DFT results

r2SCAN+U gives LaSmGd2Cu2TiO10 (P21) a shear modulus of 67 GPa and a Young's modulus of 174 GPa.
r2SCAN meta-GGA predicts that hexagonal HfTa₂As₂Se (P6̄m2, #187) has a net moment of 0.00 μB per atom.
r2SCAN+rVV10 gives orthorhombic Cs₂AgAlSb₂ (Ibam, #72) a volume of 33.5 Å³ per atom.
Boltzmann equation in PBEsol predicts that monoclinic Sr₄Ag₂HgCd₃V₆O₂₄ (C2/c, #15) (temperature: 300) has a mean width of the phonons, as a share of their frequency, at 300 K by the Boltzmann equation in PBEsol of 14.73 %.
G0W0@r2SCAN gives rhombohedral Au₃ZnGa₃ (R3m, #160) (start: r²SCAN) a lifetime of electrons at 2 eV by G0W0 of 13.9 fs, an inelastic mean free path of electrons at 2 eV by G0W0 of 12.4 nm, a lifetime of holes at 2 eV by G0W0 of 10.6 fs, an inelastic mean free path of holes at 2 eV by G0W0 of 9.1 nm and an inelastic mean free path of electrons at 5 eV by G0W0 of 2.7 nm.
HSE06 hybrid DFT gives Li2CuSb (P4/nmm) a calculated band gap of 0.81 eV.
r2SCAN+U gives an orthorhombic NaCuO₂(021) slab (Cmcm, #63) a surface energy of 0.50 J/m².
a photodiode's simulation (drift-diffusion, with HSE06's gap and AMSET on r2SCAN's bands) predicts that orthorhombic Ca₂Ga₂O₅ (Ima2, #46) (wavelength: 248, thickness: 2000, diameter: 80, bias: 5, gap: HSE06, bands: semilocal) has a photodiode bandwidth of 6.34 GHz, a quantum efficiency at 248 nm of 100 %, a bandwidth-efficiency product of 6.33 GHz and a saturation current density of 725.8 A/cm².
r2SCAN meta-GGA gives Fe2Al3Te2 (P2/m) a density of 4.95 g/cm³, an energy above competing phases of 109 meV/atom, a cohesive energy of 3.80 eV/atom and a states at Fermi level of 0.25 per eV per atom.
r2SCAN meta-GGA gives an orthorhombic LiAl₂PS₂(100) slab (Pnnm, #58) an ionization potential of 5.46 eV.
AMSET (on r2SCAN's bands) predicts that tetragonal Cs₂CaH₄ (I4/mmm, #139) (wavelength: 248, thickness: 2000, diameter: 50, bias: 3, gap: HSE06, bands: semilocal) has a mobility of electrons in the photodiode of 61.4 cm²/(V s) and a mobility of holes in the photodiode of 21.4 cm²/(V s).
r2SCAN+rVV10 predicts that tetragonal LiInSe₂ (I4₁/amd, #141) has a volume of 21.6 Å³ per atom.
Boltzmann equation in r2SCAN+rVV10 gives tetragonal ordered BeTe₀.₈S₀.₂ (I4̄, #82) (temperature: 300) a mean lattice thermal conductivity in r2SCAN with dispersion forces at 300 K of 30.9 W/(m K), a lattice thermal conductivity in its worst direction at 300 K by the Boltzmann equation in r2SCAN of 30.61 W/(m K), a ratio of the best direction's lattice thermal conductivity to the worst's at 300 K by the Boltzmann equation in r2SCAN of 1.01, a mean width of the phonons, as a share of their frequency, at 300 K by the Boltzmann equation in r2SCAN of 0.33 % and a share of the lattice thermal conductivity that is tunnelling between modes at 300 K by the Boltzmann equation in r2SCAN of 0.27 %.
r2SCAN meta-GGA gives tetragonal Li₄ON₂ (P4/mmm, #123) a bulk modulus of 68 GPa.
r2SCAN meta-GGA predicts that Sc3Zn2AlB12 (P6/mmm) has a net moment of 0.00 μB per atom.
vdW-DF-cx predicts that trigonal In₅SnTe₆ (P3̄m1, #164) has a calculated band gap of 0.00 eV.
r2SCAN meta-GGA predicts that L10 PdCd (spin-orbit: if heavy) has a resistivity at 300 K of a square wire 8 nm wide in r2SCAN, with any correction for spin-orbit coupling of 13.4 μΩ cm.
r2SCAN meta-GGA gives monoclinic Sr₂PaP₃ (C2/c, #15) an electronic permittivity of 10.50.
r2SCAN+rVV10 gives monoclinic Ni₂RuIr₂ (C2/m, #12) a ratio of the second-greatest to the greatest of the three principal plasma energies of 0.93, a share of sunlight that a flat surface absorbs of 24 %, a transmittance of daylight through a film 10 nm thick of 8 %, a plasmonic quality −ε1/ε2 at 633 nm of 0.45, a reflectance at 633 nm of 75 % and a contrast of the reflectance between polarisations at 633 nm of 2 points.
r2SCAN meta-GGA gives orthorhombic Sc₄As₃Se (Cmmm, #65) a volume of 20.5 Å³ per atom.
r2SCAN meta-GGA predicts that a rhombohedral CaLaAgSeS₂(011̄5) slab (R3m, #160) has a surface energy of 0.46 J/m².
r2SCAN meta-GGA predicts that tetragonal Cs₈AlO₄ (I4/mcm, #140) has an energy of formation of -1.43 eV per atom.
DFT (PBEsol) gives hexagonal HoCo₃B₂ (P6/mmm, #191) (remark: 4f moments left out) a net moment of 0.00 μB per atom. When HoCo3B2 (P6/mmm) is measured, the saturation moment per atom is 1.627 μB (magnetization at 4.2 K up to 7 T).
r2SCAN meta-GGA predicts that trigonal HgBe₄TeSe₃ (P3m1, #156) has a density of 5.48 g/cm³, an energy above competing phases of 79 meV/atom and a cohesive energy of 3.48 eV/atom.
r2SCAN meta-GGA predicts that cubic La₄MgRu (F4̄3m, #216) has a shear modulus of 16 GPa and a Young's modulus of 42 GPa.
phonons at Γ and the response to a field (r2SCAN+rVV10) gives HgTe3 (C2) (temperature: 300, bands: hse06, carriers: electrons, doping: 19) a polar phonon's effective energy of 11 meV.
r2SCAN meta-GGA gives the (105) surface of Fe5AlSi4 (P4/mmm) (no spin) a work function of 4.89 eV.
r2SCAN+rVV10 gives a sulvanite-type Cu₃TaTe₄(111) slab (remark: may be polar) a surface energy of 0.76 J/m².
r2SCAN, from the Fermi surface gives hexagonal Sc₂Ti₃Sn₃ (P6₃/mcm, #193) a mean plasma frequency of 1.31 eV.
HSEsol gives tetragonal BaPb₄O₅ (P4/n, #85) a calculated band gap of 2.72 eV.
r2SCAN meta-GGA predicts that hexagonal SrCdOS (P6₃mc, #186) has a calculated least direct gap of 2.40 eV.
r2SCAN, of the electrons alone, at long wavelengths gives rhombohedral LiWSbO₆ (R3, #146) a birefringence of 0.037 and a refractive index of 2.194.